{"compound": "hexagonal ordered In0.5Ga0.5S", "space_group": "P-6m2, No. 187", "method": "PET-OMAD-S+D3(BJ) (machine-learned potential)", "elastic constant C44 [GPa]": 8.61, "Poisson's ratio (Hill average)": 0.303}
{"compound": "L12 TiZn3", "method": "PBE", "elastic constant C44 [GPa]": 75.05, "Poisson's ratio (Hill average)": 0.307, "longitudinal speed of sound in a polycrystal [km/s]": 4.867, "transverse speed of sound in a polycrystal [km/s]": 2.570, "elastic Debye temperature [K]": 345.9}
{"compound": "scacchite (manganese(II) chloride)", "method": "r2SCAN+rVV10", "remark": "not the ground state", "elastic constant C44 [GPa]": 6.50, "largest spin moment on one atom [μB]": 4.452, "Poisson's ratio (Hill average)": 0.275}
{"compound": "trigonal BaInAs", "space_group": "P3m1, No. 156", "method": "SevenNet-0+D3(BJ) (machine-learned potential)", "elastic constant C44 [GPa]": 16.10}
{"compound": "trigonal MnFe2Co", "space_group": "P3m1, No. 156", "method": "MACE-MPA-0 (machine-learned potential)", "elastic constant C44 [GPa]": 50.02, "Poisson's ratio (Hill average)": 0.256, "longitudinal speed of sound in a polycrystal [km/s]": 5.088, "transverse speed of sound in a polycrystal [km/s]": 2.914, "elastic Debye temperature [K]": 437.8}
{"compound": "rhombohedral ordered Sc0.5In0.5N", "space_group": "R-3m, No. 166", "method": "SevenNet-l3i5 (machine-learned potential)", "elastic constant C44 [GPa]": 67.49, "Poisson's ratio (Hill average)": 0.298, "longitudinal speed of sound in a polycrystal [km/s]": 6.681, "transverse speed of sound in a polycrystal [km/s]": 3.586, "elastic Debye temperature [K]": 515.9}
{"compound": "rock-salt VN", "space_group": "Fm-3m", "method": "PBEsol", "elastic constant C44 [GPa]": 130.4, "Poisson's ratio (Hill average)": 0.287, "longitudinal speed of sound in a polycrystal [km/s]": 9.544, "transverse speed of sound in a polycrystal [km/s]": 5.215, "elastic Debye temperature [K]": 848.3, "expt.": "Debye temperature = 420 K (B1, calorimetric, computed per mole of metal atoms, not per mole of all atoms, low-temperature specific heat); VN (Fm-3m): Poisson's ratio = 0.256 (film, VRH average of measured elastic constants); VN (cubic, Fm-3m): C44 = 132 GPa (epitaxial single-crystal film on MgO(001), 2.6 um thick, SAW velocity directional variation)"}
{"compound": "rhombohedral Co4AlGe3", "space_group": "R3, No. 146", "method": "MACE-MPA-0 (machine-learned potential)", "elastic constant C44 [GPa]": 82.94, "Poisson's ratio (Hill average)": 0.275, "longitudinal speed of sound in a polycrystal [km/s]": 6.003, "transverse speed of sound in a polycrystal [km/s]": 3.347, "elastic Debye temperature [K]": 481.2}
{"compound": "trigonal InAl2As2Sb", "space_group": "P3m1, No. 156", "method": "PET-OMat-S (machine-learned potential)", "elastic constant C44 [GPa]": 26.56}
{"compound": "Zn2SnGeO6", "space_group": "R3", "method": "rigid-ion Morse (force field)", "elastic constant C44 [GPa]": 105.8, "Poisson's ratio (Hill average)": 0.279, "longitudinal speed of sound in a polycrystal [km/s]": 7.229, "transverse speed of sound in a polycrystal [km/s]": 4.003, "elastic Debye temperature [K]": 611.9}
{"compound": "rhombohedral ScGa2AlO6", "space_group": "R3, No. 146", "method": "MACE-MPA-0 (machine-learned potential)", "elastic constant C44 [GPa]": 75.04, "Poisson's ratio (Hill average)": 0.301, "longitudinal speed of sound in a polycrystal [km/s]": 7.683, "transverse speed of sound in a polycrystal [km/s]": 4.096, "elastic Debye temperature [K]": 630.0}
{"compound": "rhombohedral BiAsSeTe2", "space_group": "R3m, No. 160", "method": "PET-MAD-S 1.6+D3(BJ) (machine-learned potential)", "elastic constant C44 [GPa]": 19.27}
{"compound": "B1 hafnium nitride", "system": "on the lattice of ScN", "method": "PBE", "elastic constant C44 [GPa]": 119.0, "Poisson's ratio (Hill average)": 0.264, "longitudinal speed of sound in a polycrystal [km/s]": 6.079, "transverse speed of sound in a polycrystal [km/s]": 3.440, "elastic Debye temperature [K]": 504.9, "expt.": "unstrained HfN (B1, Fm-3m): Debye temperature = 421 K (calorimetric, computed per mole of metal atoms, not per mole of all atoms, low-temperature specific heat); unstrained HfN (Fm-3m): C44 = 150 GPa (295 K, neutron scattering); unstrained HfN (cubic, Fm-3m): Poisson's ratio = 0.25"}
{"compound": "hexagonal ordered W0.8Mo0.2N", "space_group": "P-6m2, No. 187", "method": "PET-OMAD-S (machine-learned potential)", "elastic constant C44 [GPa]": 80.81}
{"compound": "rhombohedral Ba2NI", "space_group": "R-3m, No. 166", "method": "SevenNet-0 (machine-learned potential)", "elastic constant C44 [GPa]": 16.31, "Poisson's ratio (Hill average)": 0.325, "longitudinal speed of sound in a polycrystal [km/s]": 3.232, "transverse speed of sound in a polycrystal [km/s]": 1.645, "elastic Debye temperature [K]": 172.1}
{"compound": "HfTi4C2N3", "space_group": "R3m", "method": "PET-OMat-S (machine-learned potential)", "elastic constant C44 [GPa]": 170.5, "Poisson's ratio (Hill average)": 0.235, "longitudinal speed of sound in a polycrystal [km/s]": 8.196, "transverse speed of sound in a polycrystal [km/s]": 4.826, "elastic Debye temperature [K]": 731.2}
{"compound": "hexagonal LiNbF3", "space_group": "P63/mmc, No. 194", "method": "PET-OMat-S (machine-learned potential)", "elastic constant C44 [GPa]": 8.15}
{"compound": "Ga5BAs6", "space_group": "P3m1", "method": "GFN1-xTB (tight binding)", "elastic constant C44 [GPa]": 28.15, "Poisson's ratio (Hill average)": 0.309, "Vickers hardness (empirical estimate) [GPa]": 4.333, "longitudinal speed of sound in a polycrystal [km/s]": 4.532, "transverse speed of sound in a polycrystal [km/s]": 2.383, "elastic Debye temperature [K]": 282.5}
{"compound": "hexagonal Ta2CP", "space_group": "P63/mmc, No. 194", "method": "PET-OMAD-S (machine-learned potential)", "elastic constant C44 [GPa]": 200.1, "Poisson's ratio (Hill average)": 0.261, "longitudinal speed of sound in a polycrystal [km/s]": 5.731, "transverse speed of sound in a polycrystal [km/s]": 3.258, "elastic Debye temperature [K]": 455.7}
{"compound": "tetragonal Mn2HgTe3", "space_group": "I-4m2, No. 119", "method": "PET-OMat-S (machine-learned potential)", "remark": "not the ground state", "elastic constant C44 [GPa]": 17.36, "Poisson's ratio (Hill average)": 0.332, "longitudinal speed of sound in a polycrystal [km/s]": 2.915, "transverse speed of sound in a polycrystal [km/s]": 1.463, "elastic Debye temperature [K]": 151.5}
{"compound": "trigonal Ge2BiInS5", "space_group": "P3m1, No. 156", "method": "rVV10", "elastic constant C44 [GPa]": 15.89, "Poisson's ratio (Hill average)": 0.335}
{"compound": "trigonal BeHgZn6S8", "space_group": "P3m1, No. 156", "method": "PET-MAD-S 1.6 (machine-learned potential)", "elastic constant C44 [GPa]": 27.44, "Poisson's ratio (Hill average)": 0.312, "longitudinal speed of sound in a polycrystal [km/s]": 5.056, "transverse speed of sound in a polycrystal [km/s]": 2.643, "elastic Debye temperature [K]": 326.1}
{"compound": "Li8SnO6", "space_group": "P63cm", "method": "rigid-ion Morse (force field)", "elastic constant C44 [GPa]": 25.89, "Poisson's ratio (Hill average)": 0.403, "longitudinal speed of sound in a polycrystal [km/s]": 6.641, "transverse speed of sound in a polycrystal [km/s]": 2.683, "elastic Debye temperature [K]": 418.4}
{"compound": "trigonal GaAlAsSb", "space_group": "P3m1, No. 156", "method": "MACE-MPA-0 (machine-learned potential)", "elastic constant C44 [GPa]": 24.59}